Simulation summary

Compound	Symmetry	lab value	Theory	Bulk modulus [GPa]
CuThNS	#166	-	r²SCAN	121
La2O3	#12	La2O3 (P-3m1): bulk modulus 113 GPa (powder, high-pressure equation of state)	r²SCAN	78
Ti2TaAu2B4	#164	-	r²SCAN	200
CsCdAl2As3	#40	-	r²SCAN+rVV10	54
Ni(NO3)2	#154	-	r²SCAN+U+rVV10	5
CdZn3O4	#31	-	r²SCAN+rVV10	142
Ge3Sb2O9	#176	-	r²SCAN	35
WO3	P-421m	WO3 (P21/c): bulk modulus 27 GPa	r²SCAN	138